Calculations on a neutral Te_{In} center in AgInTe2 in R-3m (28-atom supercell, elemental reference states) with PET-OMat-S (machine-learned potential) yield a defect formation energy of 0.7 eV.

With PBEsol, we obtain for the (001) TiNbN2 surface in I4_1/amd (10.7 Å thick film) an E_surf of 1.4 J/m^2.

Calculations on a neutral C_{Si} center in wurtzite SiC (supercell of 36 atoms, under carbon-rich conditions) with rev-vdW-DF2 (remark: doubtful: it includes the strain energy of another functional's geometry) yield a defect formation energy of 2.9 eV.

Calculations on a sheet of orthorhombic GeS in Pnma (3 layers) with vdW-DF-cx yield an ionization potential (IP) of 5.0 eV. Experiment gives GeS (orthorhombic (GeS-type, Pnma)) an ionisation energy of 5.7 eV (photoemission).

Calculations on a neutral H_{i} center in MgZn2O3 in P3m1 (36-atom supercell, elemental reference states) with PBE yield a defect formation energy of 1.2 eV.

Calculations on the (010) NaAgCo2O4 surface in C2/m (7.2 Å thick film) with PBE (remark: doubtful: the cell isn't fully relaxed) yield an electron affinity χ of 3.7 eV.

Calculations on ZrWN2 in P-6 with PET-MAD-S 1.6 (machine-learned potential) yield a Hill shear modulus of 151.1 GPa, an isotropic Young's modulus in the Voigt–Reuss–Hill (VRH) scheme of 384.7 GPa, a stiffness matrix element C11 of 448.7 GPa, a stiffness matrix element C12 of 203.2 GPa, a stiffness matrix element C13 of 171.4 GPa and a stiffness matrix element C33 of 558.4 GPa.

With PBEsol, we obtain for the (100) surface of Co6Pd in C2/m (3.9 Å film) a DOS within ~0.2 eV of EF of 1.325 states/eV per atom, a spin polarization near the Fermi level of -79.56 % and a largest on-site spin moment of 1.986 μ_B.

Calculations on a two-dimensional crystal of Bi2Sb2SeTe5 in Cm (2 monolayers) with PBE+D3(BJ) (remark: doubtful) yield an electron affinity χ of 4.4 eV.

Calculations on HfZr2TiO8 in Cmmm with vdW-DF-C09 yield a calculated maximum gap around the Fermi energy of 2.517 eV and a calculated E_LUMO − E_HOMO of 2.517 eV.

With r²SCAN+rVV10, we obtain for the (110) TiTaSi4 surface in F222 (4.1 Å thick film) a DOS within ~0.2 eV of EF of 0.475 states/eV per atom.

With PBE, we obtain for a neutral v_{C} center in TiNb3C2N2 in P-6m2 (32 atoms/cell) an average outward breathing displacement of the defect's nearest neighbours of 0.034 Å and a displacement d_max of the most displaced host atom of 0.084 Å.

Calculations on SrAu2O4 in I4_1/a with MACE-MPA-0 (machine-learned potential) yield a ΔHf of -1.2 eV per atom.

Calculations on LiAgCO3 in P2_1 with SevenNet-0 (machine-learned potential) yield a mean atomic volume of 12 A^3/atom.

With r²SCAN, we obtain for a neutral O_{i} center in Pd3Li3Al2 in Pmm2 (32 atoms/cell) a DOS within ~0.4 eV of EF of 0.338 states/eV per atom.

With PBE, we obtain for CuZnS2 in P3m1 a stiffness matrix element C33 of 129.6 GPa and a stiffness matrix element C44 of 20.10 GPa.

Calculations on the (110) PbLi2Sn surface in Fm-3m (7.4 Å thick film) with HSE06 yield a calculated band gap of 0.0 eV.

With PBE, we obtain for the (100) β-Ga2O3 surface in C2/m (11.9 Å thick film) a calculated lowest direct band-gap energy E_dir of 2.185 eV. Measurements on bulk Ga2O3 (β, C2/m) find a smallest direct gap of 4.9 eV (ARPES).

Calculations on vanadium replacing titanium in SrTiO3 in Cm (25% V doping, +0.75% biaxial strain in the (11-20) plane) with PBE yield a unit-cell edge length a of 5.636 Å, a unit-cell parameter b of 5.522 Å, a c lattice constant of 3.981 Å, a mean dopant-site bond length (CN = 6) of 1.963 Å and an atomic volume change ΔΩ/Ω0 of -0.678 %.

Calculations on the (100) TiIrSi2 surface in Pmn2_1 (3.9 Å thick film) with PBE yield a work function φ of 4.5 eV.

Calculations on a sheet of Bi2Sb4Se3Te6 with HSE06 yield an ionization potential (IP) of 5.5 eV.

Calculations on the (001) delta′-Ti2N surface (4.4 Å thick film) with LDA yield a DOS within ~0.2 eV of EF of 0.576 states/eV per atom.

Calculations on the (11-20) Al2O3 surface in R-3 (9.6 Å thick film) with HSE06@PBE yield a calculated band gap of 5.5 eV. When bulk Al2O3 (phase not stated) is measured, the band gap is 9.1 eV (single crystal, from linear temperature dependence to 0 K, VUV reflectance).

Calculations on WMoS3Se in Cm with PBE+D3(BJ) yield a calculated band gap of 0.8 eV.

With PBEsol, we obtain for a neutral Cl-on-Li antisite (next to 1 Br and 5 Cl) in Li4Cl3Br in Cmmm (32-atom cell) a calculated maximum gap around the Fermi energy of 3.252 eV and a calculated E_LUMO − E_HOMO of 2.052 eV.

With MS2, we obtain for Hf3SeS5 in P31m an average electron effective mass of 0.55 mₑ.

With LDA, we obtain for a Mo_{Fe} center (site 3 of 3) in Fe7Ru in P-6m2 (site fraction 1/21) (remark: doubtful: it includes the strain energy of another functional's geometry) an energy of substitution of 0.1 eV.

With LDA, we obtain for the (110) chalcopyrite CuInSe2 surface in I-42d (6.1 Å thick film) an electron affinity χ of 4.7 eV. Experimentally, CuInSe2 (I-42d) has an electron affinity of 4.58 eV.

With PBEsol, we obtain for the (0001) alpha-Ti surface (11.5 Å thick film) a mean nearest-neighbour distance of 2.745 Å, a height difference between the highest and lowest nuclei in the film of 8.958 Å and a minimum distance between any two atoms of 2.710 Å.

Calculations on a neutral v_{Ge} center in WGe2 in I4/mmm (supercell of 27 atoms, under tungsten-rich conditions) with r²SCAN+rVV10 (remark: doubtful: it includes the strain energy of another functional's geometry) yield a defect formation energy of 1.5 eV.

With PBEsol, we obtain for ordered Hf0.5Ti0.5C in P4/mmm a mean atomic volume of 11 A^3/atom.

With PBE+D3(BJ), we obtain for a Sb_{S} center (site 2 of 3) in Cd5ZnS5Se in P2 (site fraction 1/10) (remark: doubtful: it includes the strain energy of another functional's geometry) an energy of substitution of 2.5 eV.